BaSrZrTiO<sub>6</sub> (F-43m, #216), +2% biaxial strain parallel to (001) by PBE → V/N 14.0 Å^3/atom
wurtzite cadmium(II) telluride (P6<sub>3</sub>mc, #186) by PBEsol → theoretical E<sub>g</sub> (direct) 0.715 eV; vs expt.: CdTe (wurtzite, P63mc): band gap = 1.53 eV (nanostructure, micro-photoluminescence)
spinel tritin tetranitride, under 12 GPa pressure by PBE → V/N 12.8 Å^3/atom
LiAlTe<sub>2</sub> (lithium aluminum ditelluride) (I-42d, #122) by PET-OMat-S (machine-learned potential) → bulk modulus B 28 GPa
MoTiC<sub>2</sub> (P3m1, #156), using the MoSiC<sub>2</sub> cell parameters by PBEsol → mean nearest-neighbour (NN) spacing 1.934 Å, ⟨d⟩ from the Ti site to its 4 NNs 1.948 Å
NiPt (P-6m2, #187), +2.4% strain applied along the [0001] axis by LDA → magnetization M 0.51 μB per atom; vs expt.: unstrained NiPt (disordered, Fm-3m): saturation moment per atom = 0.25 μB (disordered, vibrating sample magnetometer)
TiTaAl2 (C2/m), -0.75% uniaxial strain along [010] by r2SCAN → V/N 16.2 Å^3/atom
Fe<sub>2</sub>Ni (I4/mmm, #139) by PBE → formation energy per atom -0.01 eV atom⁻¹
Cs<sub>4</sub>TiSnCl<sub>12</sub> (P4/mmm, #123), under 2 GPa pressure by HSEsol → theoretical band gap 3.61 eV
Co<sub>3</sub>Sn<sub>3</sub>Si (Cm, #8) by LDA → V/N 16.0 Å^3/atom
karrooite (magnesium dititanate) (Cmcm, #63), biaxially strained by +1.5% in the (001) plane, cell otherwise fixed by PBE → theoretical band gap 2.69 eV; vs expt.: unstrained MgTi2O5 (Cmcm): band gap = 3.6 eV (298 K)
Y<sub>3</sub>Sc<sub>2</sub>GaN<sub>6</sub> (P3m1, #156), +1.6% biaxial strain parallel to (11-20) by GLLB-SC (remark: doubtful) → CBM effective mass 0.36 m_0
Li<sub>2</sub>TaNbO<sub>6</sub> (R-3, #148) by PBE → frequency of the lowest Γ-point optical mode (negative values denote imaginary frequencies) -113.8 cm⁻¹
La<sub>2</sub>CoNiTe<sub>6</sub> (R-3, #148) by PBE → formation energy per atom -0.76 eV atom⁻¹
Hg<sub>2</sub>AsCl (P3m1, #156) by PBE+D3(BJ) → D(E) averaged from about 0.2 eV below to about 0.2 eV above E<sub>F</sub> 0.290 states/eV per atom, avg. Fermi velocity v<sub>F</sub> 6.479 10⁵ m/s
Pb<sub>3</sub>Ge<sub>3</sub>STe<sub>5</sub> (Pmmm, #47) by SevenNet-0 (machine-learned potential) (remark: without LO-TO splitting) → ω<sub>max</sub>(Γ) 125 cm⁻¹